Simulation summary

Sr2SiO4 [Fddd] | MS0 | energy of formation -3.17 eV per atom [measured: Sr2SiO4 (Pnma): formation enthalpy -2270.5 kJ/mol (298 K)]
BBa₂BrO₃ [No. 164] | HISS+SOC | shear modulus (Hill average) 22.65 GPa | Young's modulus (Hill average) 58.85 GPa | elastic constant C11 107.5 GPa | elastic constant C12 47.75 GPa | elastic constant C13 24.46 GPa | elastic constant C33 59.99 GPa
K3NbO4 [Imm2] | PBEsol (remark: without LO-TO splitting) | top optical phonon 835 cm⁻¹
Pb₄S₂SeTe [No. 12] | PBEsol | volume 28.1 Å³ per atom
sodium bromide (NaBr) [No. 136] | HSE06 | volume 37.2 Å³ per atom [measured: NaBr (Fm-3m): volume 26.64 Å³/atom (diffraction)]
barium osmium bismuth oxide (Ba₂OsBiO₆) [No. 148] | HSE06 (remark: not the ground state) | lowest optical phonon at the zone centre (negative if imaginary) 33.56 cm⁻¹
Mg2ScZrAu2Cu2 [P-4m2] | PET-OMat-S (machine-learned potential) | bulk modulus 97 GPa
silver copper indium selenide (AgCuIn₂Se₄) [No. 82], P = 4 GPa | PBE0-1/3 | theoretical smallest direct gap 2.247 eV [measured: AgCuIn2Se4 (alloy, I-42d): band gap 1.09 eV (film, 300 K, optical transmission)]
rock-salt GeSe [No. 225] | PBEsol | volume 21.5 Å³ per atom [measured: GeSe (Pnma): volume 22.91 Å³/atom (diffraction)]
Fe4CoNiB4 [C2/m] | PBEsol | bulk modulus 263 GPa
tantalum zirconium vanadium nitride (Ta₂Zr₂VN₅) [No. 187] | PET-OMat-S (machine-learned potential) | shear modulus (Hill average) 175.2 GPa | Young's modulus (Hill average) 434.5 GPa | elastic constant C11 506.7 GPa | elastic constant C12 135.9 GPa | elastic constant C13 141.4 GPa | elastic constant C33 675.4 GPa
ruthenium iridium germanide (RuIrGe₂) [No. 123], lattice fixed to that of RuNiGe₂ | LDA | theoretical band gap 0.00 eV